Calculated properties

Compound & Symmetry & Case & Method & Atomic volume [Å³/atom] & lab value \\
\hline
rhodium & - & - & PBE & 14.2 & volume 13.75 Å³/atom (diffraction) \\
monoclinic ZrMoSi$_{4}$ & #3 & - & PBEsol & 14.7 & - \\
rhombohedral V$_{2}$CO & #166 & +1% biaxial strain in the (0001) plane & PBEsol & 9.2 & - \\
trigonal K$_{2}$As$_{2}$SnS$_{6}$ & #147 & - & PBE & 26.8 & volume 25.59 Å³/atom (293 K, diffraction) \\
ZrW2N3 & I4/mmm & - & PBE & 10.8 & - \\
hexagonal Mo$_{2}$RuN$_{3}$ & #187 & - & r2SCAN & 10.1 & - \\
Pt6AgZn & P4/mmm & +0.5% uniaxial strain along [100] & PET-OMAD-S (machine-learned potential) & 14.9 & - \\
tetragonal BaCr$_{2}$Sb$_{2}$S & #123 & - & PBEsol & 23.4 & - \\
thortveitite-type manganese pyrophosphate & - & +0.5% biaxial strain in the (100) plane & LDA & 11.1 & unstrained Mn2P2O7 (C2/m): volume 11.45 Å³/atom (diffraction) \\
tetragonal Mg$_{3}$S$_{2}$Se & #139 & - & PBEsol & 18.3 & - \\
orthorhombic RuCoNiSi$_{6}$ & #44 & - & PBEsol & 13.4 & - \\
cubic Pd$_{4}$C & #221 & - & PET-OMat-S (machine-learned potential) & 14.0 & - \\